When ScTiN2 in P4/mmm (1/1 superlattice) is calculated with PBEsol (remark: doubtful), the resistivity at 300 K is 16 μΩ cm.
When Al4PAsSb2 in I-42m is calculated with PET-OMat-S+D3(BJ) (machine-learned potential), the bulk modulus is 66 GPa.
We ran LDA on Ca3PCl3 in Pm-3m and found that its Poisson's ratio (Hill average) is 0.238, its longitudinal speed of sound in a polycrystal is 6.042 km/s, its transverse speed of sound in a polycrystal is 3.541 km/s and its elastic Debye temperature is 403.6 K.
When La3ScN in Pm-3m is calculated with PBEsol, the density of states within about 0.2 eV of the Fermi level is 1.071 states/eV per atom, the shear modulus (Hill average) is 34.49 GPa, the Young's modulus (Hill average) is 87.06 GPa, the elastic constant C11 is 105.6 GPa, the elastic constant C12 is 38.63 GPa and the elastic constant C44 is 35.17 GPa.
When cubic InP in F-43m is calculated with PBEsol, the elastic constant C44 is 43.27 GPa, the Poisson's ratio (Hill average) is 0.292, the Vickers hardness (empirical estimate) is 4.873 GPa, the longitudinal speed of sound in a polycrystal is 4.799 km/s, the transverse speed of sound in a polycrystal is 2.599 km/s and the elastic Debye temperature is 294.0 K. Measurements on it find a C44 of 45.6 GPa (298 K), a Poisson's ratio of 0.36, a microindentation hardness of 4.1 GPa, a longitudinal speed of sound of 5.13 km/s, a transverse speed of sound of 3.103 km/s (zincblende, 300 K, one of two shear modes) and a Debye temperature of 321 K (zincblende, 300 K).
When LuScP2O8 in I-4m2 is calculated with PBE, the transverse speed of sound in a polycrystal is 3.764 km/s and the elastic Debye temperature is 555.5 K.
We ran HSE06@PBE on antifluorite Li2Se (+1% [111] uniaxial strain) and found that its computed smallest direct gap is 4.353 eV.
When AuInSb in P4/nmm is calculated with PBEsol, the elastic constant C44 is 9.21 GPa, the Poisson's ratio (Hill average) is 0.430, the longitudinal speed of sound in a polycrystal is 3.110 km/s, the transverse speed of sound in a polycrystal is 1.092 km/s and the elastic Debye temperature is 127.2 K.
When Co2IrAl3 in P-3m1 is calculated with PBEsol, the energy of formation is -0.7 eV per atom.
We ran PET-OMAD-S (machine-learned potential) on hydrophilite (CaCl2) (remark: doubtful) and found that its lowest optical phonon at the zone centre (negative if imaginary) is 11.03 cm⁻¹.
We ran PBE+rVV10L on zinc-blende GaP and found that its hole mass (harmonic mean over directions) is 0.202 m_e. When GaP (F-43m) is measured, the hole mass is 0.5 m_e (298 K).
We ran PBEsol on HfZr2C3 in P-3m1 (same cell size and shape as HfTa2C3) and found that its mean distance to the nearest neighbour is 2.242 Å and its mean distance from the Zr site to its 6 nearest neighbours is 2.252 Å.
When Sc2AlN3 in P-3m1 (biaxially strained by +2% in the (10-10) plane) is calculated with PBEsol, the energy relative to the unstrained cell is 11.73 meV/atom and the mean in-plane stress, positive in tension is 9.049 GPa.
We ran PET-OMAD-S (machine-learned potential) on rutile SnO2 in P42/mnm (at a pressure of 6 GPa) (remark: without LO-TO splitting) and found that its top optical phonon is 763 cm⁻¹. Experiment gives SnO2 (rutile, P42/mnm) at ambient pressure a highest zone-centre phonon of 777 cm⁻¹ (single crystal, B2g mode).
When SrGa2 in P6/mmm is calculated with PBEsol, the energy of formation is -0.5 eV per atom.
When Cu2RhPt in P4mm is calculated with r²SCAN, the volume is 13 Å³ per atom.
When GaInP2 in P3m1 is calculated with PBEsol, the elastic constant C13 is 37.54 GPa, the elastic constant C33 is 159.6 GPa, the elastic constant C44 is 32.44 GPa, the Poisson's ratio (Hill average) is 0.273, the Vickers hardness (empirical estimate) is 5.932 GPa and the longitudinal speed of sound in a polycrystal is 5.278 km/s.
We ran PBEsol on matlockite-type LaOCl and found that its lowest optical phonon at the zone centre (negative if imaginary) is 115.3 cm⁻¹.
When TiPdSi in F-43m is calculated with rev-vdW-DF2, the energy of formation is -0.6 eV per atom.
When ZrCu in P4/nmm is calculated with r²SCAN, the resistivity at 300 K is 19 μΩ cm. Experiment gives ZrCu (amorphous) a resistivity of 178 μΩ cm (metallic glass).
We ran PBEsol on GaAlAs2 in P-4m2 (same cell size and shape as GaAlP2) (remark: doubtful) and found that its static permittivity is 12.
We ran PET-OMat-S (machine-learned potential) on WMoB in P3m1 and found that its lowest optical phonon at the zone centre (negative if imaginary) is 156.9 cm⁻¹.
When AgLi in I41/amd (on the lattice of AgAl) is calculated with PBEsol, the mean distance to the nearest neighbour is 2.813 Å and the mean distance from the Li site to its 12 nearest neighbours is 2.844 Å.
When YHg in Pm-3m is calculated with PBEsol (remark: doubtful), the volume is 25 Å³ per atom. In experiments on YHg (Pm-3m), the volume is 24.96 Å³/atom (diffraction).